First-principles data

compound & space group & theory & V/N [Å³/atom] & experimental value \\
\hline
CoLa₈O & P3̄m1, #164 & r²SCAN & 32.4 & - \\
Cs2CoO3 & Cmcm & GGA-PBE & 23.1 & - \\
Ba2CuF6 & Cmce & r²SCAN & 15.0 & volume = 15.09 Å³/atom (diffraction) \\
FeCu₄LiO₈ & F4̄3m, #216 & r²SCAN & 9.9 & - \\
Gd6Mg2Zn & P-62m & GGA-PBE & 29.3 & - \\
Re₂NdSi₂B & P4/mmm, #123 & r²SCAN & 15.8 & - \\
YBe2F7 & C2/m & r²SCAN & 20.1 & - \\
BaZr(BO3)2 & R-3 & r²SCAN & 13.2 & BaZr(BO3)2 (R3c): volume = 13.07 Å³/atom (diffraction) \\
SrO3 & Aea2 & r²SCAN & 14.2 & - \\
K2CuAuBr6 & P21/c & r2SCAN+rVV10 & 29.2 & - \\
MnNa₃O₄ & Pmn2₁, #31 & r²SCAN & 14.5 & - \\
Ir₃Mg₂Li & P6̄2m, #189 & r²SCAN & 14.3 & - \\
Ag₂LaBS₄ & I4̄2m, #121 & r²SCAN & 19.4 & - \\
Pb₇Tl₂K₆ & P1, #1 & r²SCAN & 43.6 & - \\
RbTiCl3 & C2/c & r2SCAN+U+rVV10 & 26.2 & - \\
MnNi₂O₄ & Imma, #74 & r2SCAN+U & 10.1 & - \\